compound & symmetry & system & functional & remark & result & experimental value \\
\hline
antifluorite dicalcium silicide & - & - & PBE0@PBE & - & calculated bandgap energy 1.72 eV & Ca2Si (Pnma): band gap 0.9 eV (298 K) \\
monoclinic ordered Cd0.25Zn0.75O & Cm, No. 8 & (001) plane strained biaxially by +1.5% & SevenNet-l3i5 (machine-learned potential) & - & volume 13.6 Å3/atom & - \\
rhombohedral BiSb7 & R3m, No. 160 & - & MACE-MPA-0 (machine-learned potential) & without LO-TO splitting & ω_max(Γ) 158 cm^-1 & - \\
gamma''-iron mononitride & - & external pressure of 6 GPa & r2SCAN meta-GGA & doubtful & volume 9.1 Å3/atom & FeN (F-43m) at ambient pressure: volume 9.99 Å³/atom (diffraction) \\
Si3C2Ge & P3m1 & - & GFN1-xTB (tight binding) & - & volume 15.3 Å3/atom & - \\
rhombohedral CaZnAsI & R3m, No. 160 & - & PW91+U & - & volume 30.9 Å3/atom & - \\
ScInSe2Te & - & freestanding sheet & HSE06+D3(BJ) & - & calculated bandgap energy 0.80 eV & - \\
cubic perovskite STO & - & (110) plane strained biaxially by +1.6% & DFT (PBEsol) & - & theoretical density 5.041 g/cc; mean nearest-neighbour (NN) spacing 2.114 Å; shortest O–X distance (X in the first shell) 1.954 Å; distance from oxygen to the furthest atom in its first coordination sphere 1.979 Å; out-of-plane strain normal to (110) -0.985 % & unstrained SrTiO3 (isometric, Pm-3m): density 5.13 g/cm³ (single crystal) \\
tetragonal Cd3SnS2Te2 & P4/mmm, No. 123 & external pressure of 2 GPa & r2SCAN meta-GGA & - & ΔV/V0 -3.218 % & - \\
rhombohedral ordered PbS0.5Se0.5 & R-3m, No. 166 & - & mBJ & - & calculated bandgap energy 0.91 eV & PbS0.5Se0.5 (alloy, Fm-3m): band gap 0.33 eV (300 K) \\
monoclinic ordered NbAs0.25P0.75 & C2, No. 5 & - & PET-OMAD-S (machine-learned potential) & - & bulk modulus 173 GPa & - \\
rhombohedral zinc chloride (ZnCl2) & R-3m, No. 166 & - & rev-vdW-DF2 & - & lowest zone-center optical phonon frequency (negative if imaginary) 119.5 cm^-1 & - \\
CaCo2ZrO6 & R32 & - & DFT (PBEsol) & doubtful: the gap is so narrow that the bands may be inverted & orientationally averaged effective hole mass (harmonic average) 1.936 m_e & - \\
Ga3P2As & P3m1 & +2.25% uniaxial strain along [0001], other dimensions held & HSE06@PBE & - & calculated bandgap energy 1.92 eV & - \\
cubic ZnMn2Se4 & Fd-3m, No. 227 & under uniaxial strain of +0.5% in the [001] direction & DFT (PBEsol) & - & volume 20.4 Å3/atom & - \\
NdRh3C & Pm-3m & -0.75% biaxial strain in the (001) plane & revPBE & - & strain-induced change in total energy 1.405 meV atom⁻¹; mean in-plane normal stress in the tension-positive convention -1.987 GPa & - \\